First-principles data

1. fluorite-type PtSn₂, biaxial ε_∥ = +1.2%, (110) plane: SCAN computed band gap 0.00 eV
2. orthorhombic SiS₂ [Pna2₁, No. 33], biaxial ε_∥ = +1.5%, (001) plane: HSE computed band gap 4.17 eV
3. tetragonal NbIr₂ [I4/mmm, No. 139]: vdW-DF computed band gap 0.00 eV
4. rhombohedral ordered Cd₀.₆Hg₀.₄Se₀.₂Te₀.₈ [R3m, No. 160]: r²SCAN (remark: doubtful: the gap is so narrow that the bands may be crossed or inverted) computed band gap 0.13 eV
5. rhombohedral PbHg₃ZnTe₅ [R3m, No. 160]: PBE0 computed band gap 1.34 eV
6. tetragonal Sc₃Ru₂Ga [P4/mmm, No. 123]: r²SCAN computed band gap 0.00 eV
7. orthorhombic SrAgAsO₄ [Cmcm, No. 63]: HSE computed band gap 3.12 eV
8. triclinic CsMgBeBr₅ [P1, No. 1]: DD-RSH-CAM computed band gap 7.57 eV
9. orthorhombic PdAg₅ [Cmmm, No. 65], under biaxial strain of +2.4% in the (100) plane, other dimensions fixed: MS-B86bl computed band gap 0.00 eV
10. chalcopyrite CdGeP₂, biaxial ε_∥ = +1%, (001) plane: PBE0 computed band gap 2.25 eV; vs lab value: unstrained CdGeP2 (chalcopyrite, I-42d): band gap = 1.8 eV (298 K)
11. trigonal MgLaAgP₂ [P3m1, No. 156]: PBE0 computed band gap 1.92 eV
12. cubic TiIrAgCu [F4̄3m, No. 216]: vdW-DF2 computed band gap 0.00 eV
13. tetragonal Sc₄ZrZn [P4/mmm, No. 123]: HSE computed band gap 0.00 eV
14. 2H-BaNiO₃ [P6₃/mmc, No. 194], under uniaxial strain of -2% in the [0001] direction: OFR2 computed band gap 1.34 eV
15. LiCa2AsO [P4/mmm], on the lattice of LiCa2PO: rMS-RPBEl computed band gap 0.60 eV
16. orthorhombic In₅Sb₃S₃ [Pmm2, No. 25]: r²SCAN computed band gap 0.17 eV
17. Mg2ZnCdPt2O8 [Imm2]: HSE computed band gap 2.71 eV
18. rhombohedral SiP [R3̄m, No. 166], 3 GPa: HSE06+D3(BJ) (remark: doubtful: the gap is so narrow that the bands may be crossed or inverted) computed band gap 0.09 eV; vs lab value: SiP (Cmc21) at ambient pressure: band gap = 1.71 eV
19. rhombohedral InGeTe₂ [R3̄m, No. 166], biaxial ε_∥ = -1.5%, (0001) plane: HSE computed band gap 0.00 eV
20. trigonal ordered Ga₀.₅Al₀.₅Sb [P3m1, No. 156], under uniaxial strain of -1% in the [0001] direction: WC computed band gap 0.15 eV
21. rhombohedral GaAl₃BP₅ [R3m, No. 160], lattice parameters set to GaAl₃BAs₅ values: r2SCAN+SOC computed band gap 0.90 eV
22. B2 IrAl [Pm-3m], +2.25% biaxial strain in the (110) plane: GGA-PBEsol computed band gap 0.00 eV
23. monoclinic Sr₂Ca₂Zn₂Bi₃As [Cm, No. 8]: HSE computed band gap 0.61 eV
24. Zn2SiO4 [I-42m], -0.5% uniaxial strain along [001]: r²SCAN computed band gap 3.27 eV; vs lab value: unstrained Zn2SiO4 (willemite, R-3): band gap = 5.4 eV